DFT results

Formula  Space group  Case  Theory  Remark  Result  expt.
K2NiAs2  Cmcm  +1.2% biaxial strain parallel to (100)  DFT (LDA)  -  lattice constant a 6.357 Å; lattice constant b 13.69 Å; lattice constant c 5.682 Å; density 3.853 g/cm³; mean distance to the nearest neighbour 2.678 Å; shortest distance from K to its first shell of neighbours 3.153 Å  K2NiAs2 (Cmcm): a = 6.606, b = 13.867, c = 5.745 Å (diffraction, on the paper's own axes)
FeNiZnSn  P4mm  -  DFT-PBE  -  lattice constant a 3.012 Å; lattice constant c 6.416 Å; density 8.518 g/cm³; mean distance to the nearest neighbour 2.596 Å  -
Sb4Se3Te3  -  nanosheet, +3% in-plane biaxial strain  LAK  -  hole mass (harmonic mean over directions) 0.804 m_e  -
LiAg2As  Fm-3m  -  SevenNet-l3i5 (machine-learned potential)  -  volume 17.3 Å³/atom  -
Pt10Zn3Sn3  Amm2  -1.2% biaxial strain parallel to (100)  DFT-PBEsol  -  lattice constant a 8.201 Å; lattice constant b 7.591 Å; lattice constant c 7.984 Å; density 16.73 g/cm³; mean distance to the nearest neighbour 2.672 Å; shortest distance from Zn to its first shell of neighbours 2.637 Å  -
L12 CuPt3  Pm-3m  +2.4% shear strain between [110] and [001]  SevenNet-l3i5 (machine-learned potential)  -  energy relative to the unstrained cell 2.402 meV/atom; shear stress 2.161 GPa  -
HfPtS2Se2  C2/m  -  r²SCAN+rVV10  doubtful: it includes the strain energy of another functional's geometry  formation energy -1.03 eV/atom  -
Ti3Fe3Sn2  P-6m2  on the lattice of Mn3Fe3Sn2  revTPSS  -  net magnetic moment 0.43 μB/atom  -
TaNbP2  Pmm2  -1% biaxial strain parallel to (001)  PET-OMAD-S (machine-learned potential)  -  volume 15.4 Å³/atom  -
Ag3In3Bi2  Pm  at 1.5 GPa  PET-MAD-S 1.6 (machine-learned potential)  doubtful: it relaxed to a cell whose proportions differ from the given one's by over 8%  volume 23.8 Å³/atom  -
Hf3CN2  C2/m  C2/m site ordering, fraction of unlike pairs = 50%  DFT (LDA)  -  density of states within about 0.4 eV of the Fermi level 0.243 states/eV per atom  -
InSrN  P42/mmc  on the lattice of LiSrN  DFT-PBE  -  mean distance to the nearest neighbour 2.193 Å; mean distance from the In site to its 2 nearest neighbours 1.966 Å  -
ThNi2  Fd-3m  -  DFT-PBEsol  -  lowest optical phonon at the zone centre (negative if imaginary) 92.88 cm⁻¹  -
SrPdCdGa2  P4/nmm  -  rev-vdW-DF2  -  theoretical band gap 0.00 eV  -
zinc-blende cadmium sulfide  F-43m  +3% biaxial strain parallel to (001)  DFT (LDA)  -  energy relative to the unstrained cell 6.596 meV/atom; mean in-plane stress, positive in tension 1.430 GPa  -
SnSiO4  Ima2  -  DFT (LDA)  -  mean electron effective mass 0.73 m_e  -
BN  P-6m2  +3% uniaxial strain along [11-20], other dimensions held  GFN1-xTB (tight binding)  -  lowest optical phonon at the zone centre (negative if imaginary) 11.26 cm⁻¹  -
B2 VFe  -  under biaxial strain of -1.5% in the (001) plane, other dimensions fixed  revPBE  -  net magnetic moment 0.40 μB/atom  unstrained VFe (Pm-3m): saturation moment per atom = 0.41 μB (saturation magnetisation)
Hf2VO6  P-3m1  -  HSE03  -  theoretical band gap 0.00 eV  -
Ti2CN  P4/mmm  +1% biaxial strain parallel to (001)  DFT-PBEsol  -  volume 9.7 Å³/atom  -
cubic rhenium trioxide  Pm-3m  +1.5% biaxial strain parallel to (110)  PW91  doubtful  density of states within about 0.2 eV of the Fermi level 0.228 states/eV per atom  -
Sr3As4  Fdd2  -  WC  -  mean electron effective mass 0.33 m_e  -
MnFeNi2  I-4m2  +2.4% biaxial strain parallel to (001)  DFT-r2SCAN  not the ground state  density of states within about 0.2 eV of the Fermi level 0.406 states/eV per atom; mean Fermi velocity 4.781 10⁵ m/s; spin polarisation near the Fermi level -30.50 %; largest spin moment on one atom 3.548 μB  -
SnGe7  R3m  +3% biaxial strain in the (0001) plane  DFT-PBE  -  density of states within about 0.2 eV of the Fermi level 0.079 states/eV per atom; energy relative to the unstrained cell 16.70 meV/atom; mean in-plane stress, positive in tension 3.211 GPa  -
Co4Pd  Cmcm  ε_[100] = +1.5%, uniaxial  DFT-PBE  -  net magnetic moment 1.47 μB/atom  -
ZrRuN2  P4/mmm  on the lattice of ZrCrN2  MACE-MPA-0 (machine-learned potential)  -  shear modulus (Hill average) 78.51 GPa; Young's modulus (Hill average) 219.3 GPa; elastic constant C11 446.5 GPa; elastic constant C12 323.1 GPa; elastic constant C13 265.5 GPa; elastic constant C33 600.6 GPa  -
Ba2SrTi3O9  Cm  +0.5% biaxial strain parallel to (001)  DFT-r2SCAN  -  lattice constant a 9.827 Å; lattice constant b 5.655 Å; lattice constant c 6.880 Å; density 5.645 g/cm³; mean distance to the nearest neighbour 2.064 Å; shortest distance from Sr to its first shell of neighbours 2.701 Å  -
FeCo2Sn3  Cmmm  ε_[100] = +1%, uniaxial  DFT-PBEsol  -  net magnetic moment 0.27 μB/atom  -
Ni3Pd3Sn2  Pmm2  -  DFT-r2SCAN  -  volume 14.4 Å³/atom  -
ZrWN2  Imm2  -  DFT-PBE  -  density 11.20 g/cm³; mean distance to the nearest neighbour 2.199 Å; lattice constant a 2.950 Å; lattice constant b 5.841 Å; lattice constant c 5.217 Å; mean distance from the Zr site to its 6 nearest neighbours 2.272 Å  -
Sn2HfTe4Se2  -  nanosheet  DFT (LDA)  -  density of states within about 0.2 eV of the Fermi level 0.269 states/eV per atom  -
ferroelectric lithium tantalate  -  -  PBE0@PBE  -  theoretical band gap 6.32 eV  band gap = 4.8 eV